Computed values

* ordered CdS0.5Se0.5 [P3m1], P3m1 configuration, 17% heteroatomic pairs: HSE06 calculated E_gap 1.70 eV
* trigonal YOF: PBE calculated E_gap 5.06 eV [measured: band gap = 7.2 eV (powder)]
* HfZrTi2O8 [C222]: HSE06 calculated E_gap 3.69 eV
* ordered ZnSe0.5Te0.5 [R3m], [0001] axis strained uniaxially by -1%: PBE0@PBE calculated E_gap 2.14 eV [measured: unstrained ZnSe0.5Te0.5 (alloy, F-43m): band gap = 2.12 eV]
* Pb3HfTi2S9 [Cmmm]: rVV10 (remark: doubtful: the gap is so narrow that the bands may be crossed or inverted) calculated E_gap 0.09 eV
* K2NiF4-type Ba2ZrS4, ε_biax = +1% in the (001) plane, all other strains zero: HSE06@PBE calculated E_gap 1.64 eV
* ordered Ba0.5Sr0.5TiO3 [Fm-3m]: PBE0 calculated E_gap 3.93 eV [measured: Ba0.5Sr0.5TiO3 (alloy, Pm-3m): optical gap = 3.96 eV (film)]
* Li3Cu [Pm-3m], in the Au3Cu lattice: PBEsol calculated E_gap 0.00 eV
* cubic BAs [F-43m]: GW (G0W0 from PBE) calculated E_gap 1.83 eV [measured: band gap = 1.82 eV (zincblende)]
* ordered Hf0.25Ti0.75N [Cmmm], shear strain of +2.25% between the [100] and [010] directions: PBE calculated E_gap 0.00 eV
* Cd4Hg2SeS5 [P3m1], +1.5% (11-20) biaxial strain: PBEsol (remark: doubtful: the gap is so narrow that the bands may be crossed or inverted) calculated E_gap 0.08 eV
* ordered Na2Si0.5Ge0.5O3 [Cm], at a pressure of 9 GPa: PBEsol0 calculated E_gap 6.11 eV
* TiW [Cmmm], shear strain of +3.6% between the [010] and [100] directions: r2SCAN calculated E_gap 0.00 eV
* CsAu4Se3 [P4/mmm]: r2SCAN calculated E_gap 0.00 eV
* In2GaSbN4 [P3m1]: PBEsol calculated E_gap 0.00 eV
* Cu2TlGaS4 [I-4]: r2SCAN+rVV10 (remark: doubtful: so small a gap may close between the k-points) calculated E_gap 0.09 eV
* ZrSnSSe3 [P3m1], +2.4% (0001) biaxial strain: GW (G0W0 from PBE) calculated E_gap 1.17 eV
* Al3P2As [P3m1], [0001] axis strained uniaxially by -1%: HSE06@PBE calculated E_gap 2.06 eV
* willemite-II Si3N4 [I-43d]: HSE06@PBE calculated E_gap 5.53 eV [measured: Si3N4 (amorphous): band gap = 5.0 eV (approximate value)]
* LuF3 [P-3m1], [0001] axis strained uniaxially by -1.2%: PBE+D3 calculated E_gap 6.83 eV
* Ga2AlAs2Sb [Imm2]: revTPSS calculated E_gap 0.59 eV
* ordered BaTi0.5Zr0.5O3 [P4/mmm]: AM05 calculated E_gap 1.85 eV [measured: BaTi0.5Zr0.5O3 (alloy, Pm-3m): band gap = 3.3 eV (diffuse reflectance)]
* TlGaPAs [P3m1]: PBE+D3(BJ) calculated E_gap 0.00 eV
* GeBiSbTe4, free-standing 2D crystal: r2SCAN calculated E_gap 0.68 eV
* BaTeO3 [P2_1/m]: PBE+D3 calculated E_gap 2.51 eV [measured: optical gap = 3.8 eV (from a Tauc plot for direct transitions, at an unstated temperature, by diffuse reflectance, on a powder)]
* SnMoSTe3 [P3m1], in the TiMoSTe3 lattice: r2SCAN+rVV10 calculated E_gap 0.00 eV
* ordered KBr0.75Cl0.25 [Im-3m]: PBEsol calculated E_gap 4.15 eV
* BaSrHfZrO6 [F-43m]: PBEsol calculated E_gap 3.42 eV
* IrPd [P-3m1]: PBEsol calculated E_gap 0.00 eV
* RbBr [F-43m]: PBE0 calculated E_gap 5.90 eV [measured: RbBr (rocksalt, Fm-3m): band gap = 7.4 eV]
* ordered RbBr0.5I0.5 [P4/mmm]: HSE06 calculated E_gap 5.02 eV
* beta-NaFeO2-type ZnGeN2, -2.4% (010) biaxial strain: HSE06@PBE calculated E_gap 3.20 eV [measured: unstrained ZnGeN2 (Pna21): band gap = 3.2 eV]